DFT results

- galena (lead monosulfide): LAK volume 28 Å³/atom; vs measured: volume 26.15 Å³/atom (diffraction)
- zinc-blende InP (space group F-43m), (110) surface, 16.9 Å film: PBE0@PBE electron affinity 3.8 eV; vs measured: electron affinity 4.38 eV (single crystal, (110) face, photoelectric threshold minus gap)
- lithium metagallate (110) surface (space group P4/mmm, no. 123), 8.5 Å film: DFT-r2SCAN ionization energy 6.0 eV
- pyrite-type RuS2 (space group Pa-3), neutral Ru vacancy, 24-atom cell, Ru-rich: DFT (LDA) (remark: doubtful: it includes the strain energy of another functional's geometry) defect formation energy 3.9 eV
- aluminum(III) oxide (0001) surface (space group P3121, no. 152), 5.5 Å film: HSE06@PBE ionization energy 8.3 eV
- Al2Ru (110) surface (space group Fm-3m, no. 225), 6.1 Å film: DFT-PBEsol (remark: doubtful: it includes the strain energy of another functional's geometry) surface energy 1.6 J/m2
- ordered GaTe0.5Se0.25S0.25 (space group P3m1, no. 156), neutral sulfur vacancy defect (Vac(S)), 32-atom cell, from the pure elements: r2SCAN+D3(BJ) (remark: doubtful: it includes the strain energy of another functional's geometry) defect formation energy 3.5 eV
- Ba3SrSi8 (space group C2/m), Ge substituting for Si (site 3 of 4), 1 in 24: PBE+D3 (remark: doubtful: it includes the strain energy of another functional's geometry) substitution energy -0.1 eV